crystal; space group; system; method; remark; average volume per atom [Å³/atom]; experimental value
ordered HfS₁.₂₅Te₀.₇₅; No. 6; +1.6% uniaxial strain along [100]; rVV10; -; 26.6; -
ZrS₂; No. 166; +1.5% biaxial strain in the (0001) plane; rev-vdW-DF2; -; 23.6; -
SrCaCdAsSb; No. 36; -1% uniaxial strain along [100]; HSE; -; 29.6; -
InHBr₂; No. 194; -; r2SCAN+D3(BJ); -; 21.0; -
CaZnAl₄; No. 216; -; revTPSS; -; 19.2; -
LaRuCoAs2; I-4m2; -; BEEF-vdW; -; 18.7; -
InAl₃P₃As; No. 25; at 1.5 GPa; GGA-PBEsol; -; 21.8; -
B2 VRu; Pm-3m; +3% biaxial strain in the (110) plane; GGA-PBEsol; -; 13.5; unstrained VRu (Pm-3m): volume = 13.50 Å³/atom (diffraction)
LaPtI; No. 164; +0.75% biaxial strain in the (0001) plane; r2SCAN+D3(BJ); -; 32.7; -
MgCuZn; No. 6; -; PET-MAD-S 1.6 (machine-learned potential); doubtful; 14.8; -
SnSi₄Ge₂C; No. 6; -; HSE; -; 19.4; -
Ir2AlGa; Fm-3m; -; WC; -; 13.6; -
Mg₄ZnCdS₆; No. 12; -; MACE-MPA-0 (machine-learned potential); -; 18.1; -
VCu2; Immm; -; HISS; -; 12.0; -
Ag₄TiTe₄; No. 121; -1.5% biaxial strain in the (110) plane; HISS+SOC; -; 29.3; -
In₄PAsSb₂; No. 160; -; r²SCAN; -; 31.1; -
HfTaNbC₃; No. 44; -1.5% uniaxial strain along [100]; SevenNet-0 (machine-learned potential); -; 11.6; -
SrHfO₃; No. 63; -2% biaxial strain in the (001) plane; r²SCAN; -; 13.4; -
Cd₃HgBe₂Te₆; No. 156; -; SevenNet-0+D3(BJ) (machine-learned potential); -; 29.8; -
HfPdNiAl; No. 216; -; LDA; -; 14.5; -
Ca₂Sb₂O₇; No. 12; -; SOGGA; -; 16.1; Ca2Sb2O7 (Fd-3m): volume = 12.27 Å³/atom (diffraction)
Mn₅Co; No. 189; -; MEAM (force field); -; 12.1; -
CaTe; P63/mmc; -; GGA-PBEsol; -; 31.6; CaTe (Fm-3m): volume = 31.93 Å³/atom (diffraction)
Cu₃Sc; No. 139; -; r²SCAN; -; 13.9; -